[SevenNet-0 (machine-learned potential)] tetragonal LaCe₂SnO in #123: volume = 24 Å³/atom
[DFT-PBEsol] tetragonal LaAu₂Si₂ in #129: volume = 19 Å³/atom; vs lab value: LaAu2Si2 (I4/mmm): volume 19.15 Å³/atom (diffraction)
[PET-OMAD-S (machine-learned potential)] tetragonal La₂Au₃AlSn₄ in #115: volume = 24 Å³/atom
[DFT-r2SCAN] hexagonal Ti₄CdC₃ in #194: volume = 13 Å³/atom
[r2SCAN+rVV10] B27-TiB, +1.5% uniaxial deformation along [100]: volume = 11 Å³/atom; vs lab value: unstrained TiB (Pnma): volume 10.67 Å³/atom (diffraction)
[DFT-r2SCAN] Rb2Al2BiAsH2 in Pm: volume = 26 Å³/atom
[DFT-r2SCAN] TiTaCr4 in F-43m: volume = 13 Å³/atom
[DFT-HSE06] trigonal Zr₂O in #164: volume = 16 Å³/atom